{"formula": "GaAl₂BN₄", "sg": "P6̄m2", "case": "under an applied pressure of 1 GPa", "xc": "HSE06+D3(BJ)", "computed smallest direct gap [eV]": 3.074}
{"formula": "Ca₂HfVO₆", "sg": "P4/mmm", "xc": "r2SCAN meta-GGA", "remark": "doubtful", "net moment [μB per atom]": 0.10}
{"formula": "MAX-phase Mo₂GaC", "case": "(0001) in-plane biaxial strain of -0.75%", "xc": "DFT (PBEsol)", "density of states within about 0.2 eV of the Fermi level [states/eV per atom]": 0.552, "energy relative to the unstrained cell [meV/atom]": 0.952, "mean in-plane stress, positive in tension [GPa]": -1.537}
{"formula": "half-Heusler YPdBi", "sg": "F-43m", "xc": "DFT-LDA", "energy of formation [eV per atom]": -1.03}
{"formula": "ScIn₂BN₄", "sg": "C2/m", "xc": "MACE-MPA-0 (machine-learned potential)", "volume [Å³ per atom]": 11.2}
{"formula": "niobium monophosphide", "sg": "I4₁md", "xc": "r2SCAN meta-GGA", "volume [Å³ per atom]": 16.1}
{"formula": "wurtzite zinc monosulfide", "case": "ε_[112̄0] = -2.4%, uniaxial", "xc": "PBEsol+D3(BJ)", "computed band gap [eV]": 2.44, "observed": "unstrained ZnS (2H, P63mc): band gap 3.91 eV (2 K, gap at Gamma)"}
{"formula": "Ga₄N₂PAs", "sg": "I4̄2m", "xc": "PET-OMAD-S (machine-learned potential)", "volume [Å³ per atom]": 15.9}
{"formula": "Cs₂PbGeI₆", "sg": "P4/mmm", "case": "under an applied pressure of 3 GPa", "xc": "HSE06 hybrid DFT", "computed smallest direct gap [eV]": 0.914}
{"formula": "cubic barium zirconium oxide", "xc": "GW (G0W0 from LDA)", "computed smallest direct gap [eV]": 5.052, "observed": "smallest direct gap 4.89 eV (cubic perovskite, UV-visible transmittance)"}
{"formula": "VMoH", "sg": "Cm", "xc": "DFT-LDA", "volume [Å³ per atom]": 10.0}
{"formula": "Ta3Nb2VN6", "sg": "Pm", "xc": "PET-OMat-S (machine-learned potential)", "lowest optical phonon at the zone centre (negative if imaginary) [cm⁻¹]": 148.7}